compound & space group & system & theory & remark & result & experiment \\
\hline
AsPTe3 & Cm & - & r2SCAN+rVV10 & - & calculated E$_g$^dir 0.452 eV & - \\
SrRh$_2$SiAs & I4mm & - & PET-OMAD-S (machine-learned potential) & - & G$_{VRH}$ 60.87 GPa; VRH Young's modulus 150.9 GPa; elastic modulus C$_{11}$ 195.3 GPa; elastic modulus C$_{12}$ 78.88 GPa; elastic modulus C$_{13}$ 64.42 GPa; elastic modulus C$_{33}$ 107.9 GPa & - \\
Sr$_2$Cu$_2$HgO$_2$Se$_2$ & I4/mmm & - & HISS & - & DOS near E$_F$ (about ±0.2 eV) 0.019 states/eV per atom; G$_{VRH}$ 26.43 GPa; VRH Young's modulus 70.70 GPa; elastic modulus C$_{11}$ 146.4 GPa; elastic modulus C$_{12}$ 85.52 GPa; elastic modulus C$_{13}$ 38.23 GPa & - \\
CdI2-type tin(IV) selenide & - & +2.25% [1$\bar{1}$00] uniaxial strain, lateral dimensions fixed & GAM & - & calculated E$_g$^dir 0.983 eV & unstrained SnSe2 (CdI2 type, P-3m1): smallest direct gap 1.97 eV (single crystal, 77 K, allowed direct transitions, optical absorption edge) \\
CsSnF$_2$Br & Cm & +1.5% [010] uniaxial strain, lateral dimensions fixed & DFT (PBEsol) & - & strain energy 0.435 meV/atom; uniaxial stress σ (positive in tension) 0.303 GPa & - \\
Bi$_2$PS & R$\bar{3}$m & in the Bi$_2$AsS lattice & MS-B86bl & - & DOS near E$_F$ (about ±0.2 eV) 0.470 states/eV per atom; avg. Fermi velocity v$_F$ 8.399 10⁵ m/s & - \\
In$_2$S$_3$ (indium sulphide) & R$\bar{3}$c & applied [0001]–[1$\bar{1}$00] shear of +4.5% & DFT (PBEsol) & - & strain energy 2.785 meV/atom; shear stress 0.899 GPa & - \\
Li$_2$Zn$_2$PSb & R3m & - & DFT (r2SCAN) & - & cell volume per atom 18.3 Å³/atom & - \\
KLi$_2$AcAs$_2$ & C2/m & - & PET-MAD-S 1.6 (machine-learned potential) & - & cell volume per atom 25.7 Å³/atom & - \\
WPdNi$_4$ & F$\bar{4}$3m & - & r2SCAN+rVV10 & - & ΔE$_f$ -0.03 eV/atom & - \\
Ti$_3$VC$_2$P$_2$ & P3m1 & - & DFT (r2SCAN) & - & phonon contribution to the basal-plane electrical resistivity at room temperature 41.57 micro-ohm cm; c-axis resistivity due to electron-phonon scattering at room temperature 46.16 micro-ohm cm; electron-phonon coupling constant λ 0.385; electron mean free path at room temperature 4.752 nm & - \\
Mg$_6$SSe$_2$Te$_3$ & Pm & +2.4% biaxial strain parallel to (100) & DFT (PBEsol) & - & cell volume per atom 29.4 Å³/atom & - \\
Cu$_2$ZnGeSe$_2$Te$_2$ & Fmm2 & - & PET-MAD-S 1.6 (machine-learned potential) & - & cell volume per atom 24.5 Å³/atom & - \\
ordered Mo$_{0.4}$W$_{0.6}$N & P$\bar{6}$m2 & - & DFT (LDA) & doubtful: it includes the strain energy of another functional's geometry & ΔE$_f$ -0.85 eV/atom & - \\
ordered Mg$_{0.75}$Cd$_{0.25}$Te & P$\bar{4}$3m & - & hybrid DFT (HSE06) & - & calculated bandgap 2.71 eV & Mg0.75Cd0.25Te (alloy, F-43m): band gap 2.8 eV (film) \\
ordered Si$_{0.5}$Ge$_{0.5}$ & P2$_1$ & -1% [100] uniaxial strain & Tersoff (force field) & - & strain energy 0.528 meV/atom; uniaxial stress σ (positive in tension) -0.851 GPa & - \\